Ti$_3$NbSi$_2$Ge$_2$ (Pmmm, No. 47), -1% axial strain in the [001] direction by LDA → calculated band gap 0.0 eV
SnSiO4 (Cmmm), -1% biaxial strain in the (001) plane by GW (G0W0 from PBE) → calculated band gap 4.4 eV
ordered InSe$_{0.5}$S$_{0.5}$ (P-6m2, No. 187), ordered, space group P-6m2, 0% unlike pairs by PBE+D3(BJ) → energy relative to the P-6m2 order with 33% unlike pairs -0.720 meV/atom
rutile-type silicon dioxide by PBE0 → calculated smallest direct gap 8.321 eV [measured: optical gap 8.75 eV (single crystal, 290 K, optical absorption threshold)]
SnSi3O8 (P2/m), -1.6% biaxial strain in the (001) plane by PBEsol → volume 9 Å³ per atom
Mo$_2$NbZrN$_4$ (P2/m, No. 10), biaxially strained by +0.75% in the (001) plane by PBEsol → volume 11 Å³ per atom
Al3NO3 (R-3m), +1% uniaxial strain along [0001] by PBEsol → energy relative to the unstrained cell 1.183 meV/atom, uniaxial stress, positive in tension 4.448 GPa
BiPtRhLi (F-43m, No. 216) by PW91 → density of states within about 0.2 eV of the Fermi level 0.872 states/eV per atom, mean Fermi velocity 2.848 10⁵ m/s
ordered Si$_{0.5}$Ge$_{2.5}$N$_4$ (Pm, No. 6), biaxially strained by +0.5% in the (001) plane by LDA → energy relative to the unstrained cell 0.547 meV/atom, mean in-plane stress, positive in tension 1.870 GPa
Zn5S2SeTe2 (R3m) by MACE-MPA-0 (machine-learned potential) → shear modulus (Hill average) 21.85 GPa, Young's modulus (Hill average) 57.01 GPa, elastic constant C11 80.11 GPa, elastic constant C12 32.78 GPa, elastic constant C13 27.43 GPa, elastic constant C33 103.1 GPa
Li$_6$CS (P-6m2, No. 187), biaxially strained by +1.5% in the (0001) plane by AM05 → calculated band gap 0.0 eV
ZnAg (Pm-3m, No. 221), using the CuZn cell parameters by PBE → mean distance to the nearest neighbour 2.571 Å, mean distance from the Ag site to its 8 nearest neighbours 2.571 Å